DFT results

At the PET-MAD-S 1.6 (machine-learned potential) level, hexagonal ordered Cr2Ga0.5Al0.5C [P-6m2] (+1% equibiaxial strain in (0001)) shows a mean atomic volume of 11.0 A^3/atom.
At the PET-OMAD-S (machine-learned potential) level, rock-salt GeSe shows a relative energy E_rel (reference: R3m structure) of 7.70 meV per atom.
At the PET-OMAD-S+D3(BJ) (machine-learned potential) level, cubic InN [F-43m] (-1.5% equibiaxial strain in (001)) (remark: without LO-TO splitting) shows a highest optical phonon frequency at Γ of 488 cm-1. Measurements on InN (F-43m) find a highest zone-centre phonon of 457 cm⁻¹ (film, Raman scattering).
At the PBEsol level, rhombohedral ordered ZnSe0.5Te0.5 [R3m] shows an electron effective mass m* of 0.08 m_0.
According to PBE, cubic ordered Zn0.5Cd0.5 [Fd-3m] has a lowest optical phonon frequency at Γ (imaginary shown as negative) of 102.6 cm-1.
According to PBE, Pt2PdNiSi4 [Pm] (at 16 GPa) has a mean density of states in a window of roughly ±0.2 eV centred on EF of 0.255 states/eV per atom.
According to PBE, rhombohedral ordered Mg0.125Zn0.875O [R3m] has a theoretical energy band gap of 0.78 eV.
At the PBE+D3(BJ) level, AlBN2 [P-6m2] shows an a-axis lattice constant of 2.868 Å, a c of 7.379 Å, a ρ of 2.079 g/cm^3 and a mean nearest-neighbor separation of 1.656 Å.